DFT results

| Crystal | Space group | System | Theory | Calculated band gap [eV] | experiment |
|---|---|---|---|---|---|
| platinous sulfide | P4₂/m | (100)-plane biaxial strain: -1% | HSE06 | 1.23 | unstrained PtS (P42/mmc): optical gap = 0.8 eV (300 K, direct) |
| La2YIn3S6 | C2/m | +1.5% biaxial strain in the (010) plane | WC | 1.38 | - |
| molybdenum diphosphide | C2/m | ε_[001] = -1.2%, uniaxial | HSE06 | 0.00 | unstrained MoP2 (orthorhombic Cmc21): band gap = 0 eV (metallic, no gap) |
| MgPtGa | P6̄m2 | - | HSEsol | 0.00 | - |